Computed values

Gd(NO3)(OH)2 (P2_1, #4); rVV10; total magnetic moment per atom: 0.8 μB/atom
YMnO3 (P6_3cm, #185); r²SCAN; total magnetic moment per atom: 0.3 μB/atom; vs lab value: YMnO3 (hexagonal, P63cm): saturation moment per atom 0.04 μB (in a saturating field, average per Mn over oxygen-deficient strained film on Al2O3 with coexisting ferromagnetic and antiferromagnetic regions, SQUID magnetometry)
full-Heusler Pd2TiSn; r²SCAN; total magnetic moment per atom: 0.0 μB/atom
Nb3Au (Pm-3n, #223); rev-vdW-DF2; total magnetic moment per atom: 0.0 μB/atom
C14 ScFe2; RPBE; total magnetic moment per atom: 1.0 μB/atom; vs lab value: net moment 0.967 μB/atom (at 4.2 K, by magnetometry)
CrSb2 (Pnnm); RPBE (remark: in its own antiferromagnetic order); total magnetic moment per atom: 0.0 μB/atom; vs lab value: CrSb2 (I4/mcm): saturation moment per atom 0.4 μB (saturation moment)
Pd2MnSn (Fm-3m, #225); BEEF-vdW; total magnetic moment per atom: 1.1 μB/atom; vs lab value: saturation moment per atom 1.06 μB (L2_1)
YbAgGe (P-62m, #189); AM05; total magnetic moment per atom: 0.0 μB/atom
L10 FePt (P4/mmm); optB88-vdW; total magnetic moment per atom: 1.6 μB/atom; vs lab value: net moment 1.7 μB/atom
CaCuP2O7 (P21/c); PBE0 (remark: in its own antiferromagnetic order); total magnetic moment per atom: 0.0 μB/atom
Heusler Ru2MnGa; GGA-PBE (remark: in its own antiferromagnetic order); total magnetic moment per atom: 0.0 μB/atom
Ca2Fe2O5 (Pnma); AM05 (remark: in its own antiferromagnetic order); total magnetic moment per atom: 0.0 μB/atom
L12 FePd3 (Pm-3m); vdW-DF3-opt2; total magnetic moment per atom: 1.1 μB/atom; vs lab value: saturation moment per atom 1.09 μB (experimental moment per formula unit)
Pb2MnO4 (P-42_1c, #114); r2SCAN0 (remark: in its own antiferromagnetic order); total magnetic moment per atom: 0.0 μB/atom
cubic perovskite TlMnCl3; BEEF-vdW (remark: in its own antiferromagnetic order); total magnetic moment per atom: 0.0 μB/atom
zinc-blende MnS; revPBE (remark: in its own antiferromagnetic order); total magnetic moment per atom: 0.0 μB/atom